First-principles data

Co3NiGeSi3 (R3, no. 146) by DFT-PBE -> D(E) averaged from about 0.2 eV below to about 0.2 eV above EF 0.399 states/eV per atom
K2OsCl3Br3 (Fmm2) by DFT-PBEsol -> magnetic moment 0.22 μB per atom
LiMg6GaO8 (P4/mmm, no. 123), ε_[110] = +2%, uniaxial by DFT-PBE (remark: doubtful) -> hole eff. mass (directional harmonic avg.) 1.460 m_e
SnGe2SiO8 (P2, no. 3) by HSE06@PBE -> calculated minimum direct band gap 3.584 eV
Hf3TiO8 (I-42m, no. 121) by DFT-PBE -> lowest zone-center optical phonon frequency (negative if imaginary) 52.33 1/cm, one-third of the trace of the high-frequency dielectric tensor 5.363, isotropically averaged refractive index n(λ → ∞) 2.316, Δn (ne − no) -0.147
In5N2As3 (R3m) by DFT-r2SCAN -> D(E) averaged from about 0.2 eV below to about 0.2 eV above EF 0.124 states/eV per atom
Ti3VC2N2 (Cm, no. 8), biaxial ε∥ = -1.2%, (001) plane by PET-MAD-S 1.6 (machine-learned potential) -> energy relative to the unstrained structure 4.977 meV per atom, half-trace of the in-plane stress tensor (compression negative) -7.019 GPa
Ge2Si5 (Imma, no. 74) by DFT-PBE (remark: doubtful) -> effective mass of electrons 0.28 m_e
Tl2CsScF6 (I4/m, no. 87), at 2 GPa by DFT-r2SCAN -> change in cell volume -4.788 %
In3GaSe4, 2D form, uniaxially strained in-plane by +1.2%, normal to a shortest lattice vector by DFT-PBE -> effective mass of electrons 0.17 m_e
bcc Fe by LDA (VWN) -> magnetic moment 2.07 μB per atom [lab value: saturation moment per atom = 2.22 μB (bulk)]
Cr2WMoN4 (P3m1, no. 156) by PET-OMat-S (machine-learned potential) (remark: without LO-TO splitting) -> highest phonon wavenumber at q = 0 (without LO–TO splitting) 621 1/cm
CuSn2ZnO4 (P4mm, no. 99) by optB88-vdW -> D(E) averaged from about 0.2 eV below to about 0.2 eV above EF 0.244 states/eV per atom
Sc2GaAl3N6 (P-1) by DFT-PBE -> V/N 9.8 Å^3/atom
Si2SnGe (P-4m2) by DFT (LDA) -> Debye characteristic temperature from elastic data 375.9 K
LiAlS2 (Pmmm, no. 47) by DFT-PBEsol -> effective mass of electrons 0.51 m_e
15R-SiC (R3m) by DFT (LDA) -> hole eff. mass (directional harmonic avg.) 0.638 m_e [lab value: SiC (α, P63mc): hole mass = 1 m_e (weighted average)]
La5Fe4Ni2Zn11 (Cmmm, no. 65) by DFT-PBE -> cell length a 13.89 Å, b-axis lattice constant 14.26 Å, unit cell dimension c 4.164 Å
Ag2CuSn (Pmn21, no. 31), at 5 GPa by DFT (LDA) -> D(E) averaged from about 0.2 eV below to about 0.2 eV above EF 0.246 states/eV per atom
wurtzite InP (P63mc), +4.5% uniaxial strain along [0001] by PET-OMat-S (machine-learned potential) (remark: without LO-TO splitting) -> highest phonon wavenumber at q = 0 (without LO–TO splitting) 291 1/cm [lab value: unstrained InP (zinc blende (B3), F-43m): highest zone-centre phonon = 306.9 cm⁻¹ (confocal micro-Raman)]
Ga2TeSe (P-3m1, no. 164), P-3m1 configuration, 15% heteroatomic pairs by vdW-DF-C09 (remark: doubtful: it includes the strain energy of another functional's geometry) -> total energy with respect to the P-6m2 configuration with 30% unlike-atom pairs -0.166 meV per atom
ZrTa2C3 (C2/m, no. 12) by DFT-PBEsol -> V/N 11.5 Å^3/atom
ScLuTa2O8 (Imm2, no. 44) by DFT (LDA) -> effective mass of electrons 0.96 m_e
AgAsO2 (C2, no. 5), ε_[001] = +0.5%, uniaxial by HSE06@PBE -> calculated minimum direct band gap 3.871 eV
Pt2SbAs (P-6m2, no. 187) by DFT-PBE (remark: doubtful: it includes the strain energy of another functional's geometry) -> ΔHf -0.29 eV atom⁻¹
Zn2HfGeO6 (R3, no. 146) by DFT-PBEsol -> ΔHf -2.12 eV atom⁻¹
hexagonal TaB2 by DFT (LDA) -> ΔHf -0.71 eV atom⁻¹ [lab value: formation enthalpy = -209.2 kJ/mol (298 K)]
HfZrTa2O8 (C222) by CHGNet 0.3.0 (machine-learned potential) -> V/N 13.9 Å^3/atom
LaNi2 (Fd-3m), on the lattice of ZrNi2 by PW91 -> D(E) averaged from about 0.2 eV below to about 0.2 eV above EF 0.622 states/eV per atom, largest local magnetic moment (spin contribution) 0.000 μ_B
beta-quartz GeO2 (P6222, no. 180) by DFT-r2SCAN (remark: doubtful: it includes the strain energy of another functional's geometry) -> ΔHf -1.66 eV atom⁻¹ [lab value: GeO2 (P3121): formation enthalpy = -550 kJ/mol (298 K, thermochemical tables)]
Ta2Nb2CN3 (I4/mmm), at 5 GPa by DFT-r2SCAN -> V/N 10.7 Å^3/atom
orthorhombic LaScO3 (Pnma, no. 62) by DFT-PBE -> energy relative to the P3m1 phase -196.8 meV per atom